InS8Ta4 (space group R3m) by HSE06 → calculated Eg (direct) 0.81 eV
PtSbP (space group P213) by HSE06 → calculated Eg (direct) 1.21 eV, calculated SOC-corrected band gap 0.79 eV, volumetric mass density 10.26 g/cm³, decomposition energy ΔEd (compound minus competing phases) 85 meV per atom
CuTe2Y (space group P-3m1) by HSE06 → calculated Eg (direct) 1.94 eV, calculated SOC-corrected band gap 1.29 eV [observed: CuTe2Y (low-temperature trigonal, P-3m1): band gap = 0.6 eV (ceramic)]
Sc2Te3 (space group R-3m) by r2SCANh → calculated Eg (direct) 1.97 eV, calculated SOC-corrected band gap 1.03 eV, volumetric mass density 5.05 g/cm³, decomposition energy ΔEd (compound minus competing phases) 59 meV per atom [observed: Sc2Te3 (Sc2Te3 type, rhombohedral, R-3m): density = 5.26 g/cm³ (298 K)]
LiS2Sb (space group R-3) by HSE06 → calculated Eg (direct) 2.29 eV
GdO4U (space group I41/amd) by HSE06 → calculated Eg (direct) 2.51 eV
orthorhombic calcium silicon nitride by HSE06 → calculated Eg (direct) 4.87 eV [observed: optical gap = 4.16 eV (orthorhombic, approximate value, diffuse reflection spectrum)]
Ga2SbS2 (space group P3) by HSE06 → calculated Eg (direct) 1.50 eV, calculated SOC-corrected band gap 1.24 eV